How well do first-principles methods describe NaTiSi2O6 (C2/c)?

Volume. Calculations give 10.96 Å³/atom with r2SCAN meta-GGA, 11.17 Å³/atom with DFT (PBE), 11.36 Å³/atom with MACE-MPA-0 (machine-learned potential) and 11.04 Å³/atom with r2SCAN+U. Experiment gives 10.93 Å³/atom (240 K, diffraction) and 10.94 Å³/atom (260 K, diffraction).

Bulk modulus. Calculations give 113 GPa with r2SCAN meta-GGA. Measurements give 115.9 GPa (single crystal, high-pressure single-crystal X-ray diffraction).